Computed values

Ge4SeTe3 (Cm) | DFT (LDA) (remark: doubtful: it includes the strain energy of another functional's geometry) | heat of formation -0.10 eV/atom
antifluorite OsK2Br6, -1% uniaxial strain along [111] | MACE-MPA-0 (machine-learned potential) | mean atomic volume 33.5 Å^3/atom [experiment: unstrained OsK2Br6 (Fm-3m): volume 30.35 Å³/atom (diffraction)]
HgNi6Mn (P4/mmm) | SevenNet-l3i5 (machine-learned potential) | mean atomic volume 12.0 Å^3/atom
In2Al2As3Sb (Fmm2) | SCAN+rVV10 | hole eff. mass (directional harmonic avg.) 0.133 m₀
MnUSr2O6 (Fm-3m) | DFT-r2SCAN | largest single-site spin moment (m_max) 3.293 Bohr magnetons
Mg6FeGe2 (P-62m), -4.5% biaxial strain in the (11-20) plane | DFT-PBEsol | total magnetic moment per atom 0.16 μB per atom
KLuO2 (R-3m) | DFT-r2SCAN (remark: doubtful: the cell is unstable against strain in DFT) | elastic stiffness c11 164.5 GPa | elastic stiffness c12 41.18 GPa | elastic stiffness c13 24.27 GPa | elastic stiffness c33 259.9 GPa | elastic stiffness c44 -27.96 GPa
CuRu4 (I4/m), +3.6% shear strain between [100] and [001] | DFT-r2SCAN | avg. NN distance r_NN 2.593 Å | shortest Cu nearest-neighbour distance 2.572 Å | longest Cu bond length in the first coordination shell 2.724 Å